thallium lead chromium chloride (Tl2PbCrCl6) (P-1)
functional: r2SCAN+U+rVV10
valence-band separation E_v1 − E_v2 within the VBM spin channel: 1.00 eV

La6Ge3N2 (I4/mmm)
functional: DFT-r2SCAN
La 5d partial density of states at the Fermi level per eV per La atom: 0.14
La 4f partial density of states at the Fermi level per eV per La atom: 0.040
Ge 4s partial density of states at the Fermi level per eV per Ge atom: 0.004
Ge 4p partial density of states at the Fermi level per eV per Ge atom: 0.30
N 2p partial density of states at the Fermi level per eV per N atom: 0.032

intermetallic Sr2Cu2Au (C2/m)
functional: DFT-r2SCAN
absorption cross section per particle volume (C_abs/V) for a small sphere immersed in water, 400 to 700 nm: 31 μm²/μm³
absorption cross section per particle volume (C_abs/V) for a small sphere immersed in water, 700 to 1350 nm: 7.7 μm²/μm³

Cu3O8Pb2SmSr2 (P4/mmm)
functional: DFT-r2SCAN
m_e* (DOS): 1.5 m0
effective DOS N_c (T = 300 K): 4.4e+19 per cm³
energy separation to the next conduction band of the same spin: 0.00 eV
valence-band hole effective mass: 0.60 m0
hole density-of-states effective mass: 2.7 m0
N_V (300 K): 1.1e+20 per cm³

GaN2PZr4 (P-6m2)
functional: DFT-r2SCAN
average QTAIM atomic volume of Zr: 13.5 Å^3
average QTAIM atomic volume of Ga: 24.7 Å^3
average QTAIM atomic volume of P: 21.0 Å^3
average QTAIM atomic volume of N: 12.9 Å^3

copper palladium silicide (Cu2PdSi) (Cmcm)
functional: DFT-r2SCAN
shortest Cu–Si distance: 2.42 Å
shortest Pd–Si distance: 2.46 Å

strontium lead platinum oxide (Sr4PbPt4O11) (P-1)
functional: DFT-r2SCAN
E_hull: 0.0 meV per atom
crystal binding energy relative to isolated atoms: 4.98 eV per atom
volumetric mass density: 8.76 g/cm3
ΔH_f (incl. SOC): -1.779 eV per atom

intermetallic Ti3TaCo4 (R-3m)
functional: DFT-r2SCAN
Im ε_inter at ħω = 0.5 eV: 52
Im ε_inter at ħω = 0.75 eV: 30
Im ε_inter at ħω = 1 eV: 14
Im ε_inter at ħω = 1.25 eV: 12
Im ε_inter at ħω = 1.5 eV: 14
Im ε_inter at ħω = 2 eV: 18

intermetallic La2Pt4Ga3 (Cmce)
functional: DFT-r2SCAN
La 5d orbital occupancy per atom: 2.1
centre of gravity of the occupied La 5d states with respect to the Fermi energy: -3.22 eV
La 4f orbital occupancy per atom: 0.2
centre of gravity of the occupied La 4f states with respect to the Fermi energy: -2.52 eV
Pt 5d orbital occupancy per atom: 8.9
centre of gravity of the occupied Pt 5d states with respect to the Fermi energy: -3.67 eV

zirconium aluminum telluride (Zr6AlTe2) (P-62m)
functional: DFT-r2SCAN
absorption cross section per particle volume (C_abs/V) for a small sphere immersed in water, 400 to 700 nm: 16 μm²/μm³
absorption cross section per particle volume (C_abs/V) for a small sphere immersed in water, 700 to 1350 nm: 3.7 μm²/μm³

LiS3TeTl (Cmcm)
functional: DFT-HSE06
calculated band-gap energy: 0.00 eV

Fe2Rh3Ir3 (Pmmm)
functional: DFT-r2SCAN
density of states at the Fermi level: 0.85 per eV per atom

cadmium zinc aluminum sulfide (CdZn3Al8S16) (R3m)
functional: DFT-r2SCAN
mean Bader charge on cadmium atoms: 0.94 e
mean Bader charge on zinc atoms: 0.99 e
mean Bader charge on aluminum atoms: 2.37 e
mean Bader charge on sulfur atoms: -1.43 e

EuNaO12P4 (P2_1/c)
functional: DFT-r2SCAN
energy separation between the spin-up and spin-down valence band maxima: 0.07 eV
E_CBM(opposite spin) − E_CBM: 3.82 eV

hafnium indium boride (Hf2InB) (R-3m)
functional: DFT-r2SCAN
average volume per atom: 18.9 Å³ per atom

C14H10O5 (C2/c)
functional: DFT-HSE06
calculated smallest valence-to-conduction band separation at the same k-point: 3.96 eV
calculated E_gap with SO coupling: 3.89 eV

Cr3O4 (I41/amd)
functional: r2SCAN+U
second-order elastic constant C11: 343 GPa
second-order elastic constant C12: 175 GPa
second-order elastic constant C13: 123 GPa
second-order elastic constant C33: 164 GPa
second-order elastic constant C44: 73.6 GPa
second-order elastic constant C66: 84.0 GPa

Na3TlPa2Te6 (C2/m)
functional: r2SCAN+rVV10
m_e* (DOS): 5.6 m0
effective DOS N_c (T = 300 K): 3.3e+20 per cm³
energy separation to the next conduction band of the same spin: 0.04 eV
hole density-of-states effective mass: 18 m0
N_V (300 K): 1.9e+21 per cm³
valence-band separation E_v1 − E_v2 within the VBM spin channel: 0.03 eV

α-Ba2O7P2
functional: DFT-r2SCAN
bandgap (r2SCAN, SOC not included): 5.90 eV

MgRhCu2 (P4/mmm)
functional: DFT-r2SCAN
⟨ε_2^inter⟩ (800–2500 nm): 20

K3PaNb2O9 (P-3m1)
functional: DFT-r2SCAN
electron band mass: 1.00 m0

zinc antimonide (ZnSb) (P2_1/c)
functional: r2SCAN+rVV10
average QTAIM atomic volume of Zn: 17.6 Å^3
average QTAIM atomic volume of Sb: 32.7 Å^3

lanthanum cobalt iridium oxide (La2CoIrO6) (P2_1/c)
functional: DFT-HSE06
calculated smallest valence-to-conduction band separation at the same k-point: 1.45 eV
experiment: band gap 0.26 eV (thermal activation of resistivity)

intermetallic Sc5Pd2Ga5 (Immm)
functional: DFT-r2SCAN
real dielectric function ε_1(633 nm): 1.1
imaginary part of the relative permittivity at 633 nm: 21

lithium indium plutonium bromide (LiIn2PuBr6) (R-3)
functional: r2SCAN+rVV10
net magnetization: 0.50 μB/atom

Sc4Au3Al (R-3m)
functional: DFT-r2SCAN
Sc 3d orbital occupancy per atom: 1.9
centre of gravity of the occupied Sc 3d states with respect to the Fermi energy: -2.28 eV
Au 5d orbital occupancy per atom: 9.5
centre of gravity of the occupied Au 5d states with respect to the Fermi energy: -5.31 eV
Al 3p orbital occupancy per atom: 2.8
centre of gravity of the occupied Al 3p states with respect to the Fermi energy: -2.56 eV

Ca3LaAg2 (Pmc21)
functional: DFT-r2SCAN
Drude plasma energy ħΩ_p: 2.02 eV
v_F,rms: 2.14 ×10⁵ m/s
interconnect figure of merit ρλ: 27.9 ×10⁻¹⁶ Ω m²
lowest Drude plasma frequency: 1.70 eV
largest intraband plasma frequency: 2.39 eV
electrical resistivity times electron mean free path (ρ·λ) for transport along the best axis: 21.8 ×10⁻¹⁶ Ω m²

K3BaI4 (P63/mmc)
functional: r2SCAN+rVV10
effective mass of holes in the a–b plane: 0.52 m0

SrCuSn3 (I4mm)
functional: DFT-r2SCAN
real dielectric function ε_1(633 nm): 0.08
imaginary part of the relative permittivity at 633 nm: 25

Lu2O7Rh2 pyrochlore
functional: DFT-r2SCAN
net magnetization: 0.19 T
spin polarization at the Fermi level: -100 %

intermetallic Ti8Mo2Os (C2/m)
functional: DFT-r2SCAN
Ti 3d orbital occupancy per atom: 2.9
centre of gravity of the occupied Ti 3d states with respect to the Fermi energy: -1.46 eV
Mo 4d orbital occupancy per atom: 5.5
centre of gravity of the occupied Mo 4d states with respect to the Fermi energy: -1.86 eV
Os 5d orbital occupancy per atom: 7.1
centre of gravity of the occupied Os 5d states with respect to the Fermi energy: -2.77 eV

iron nickel germanide (Fe4Ni15Ge) (P4/mmm)
functional: DFT-r2SCAN
Fe 3d orbital occupancy per atom: 6.6
centre of gravity of the occupied Fe 3d states with respect to the Fermi energy: -3.84 eV
Ni 3d orbital occupancy per atom: 8.8
centre of gravity of the occupied Ni 3d states with respect to the Fermi energy: -2.44 eV
Ge 4s orbital occupancy per atom: 1.5
centre of gravity of the occupied Ge 4s states with respect to the Fermi energy: -9.95 eV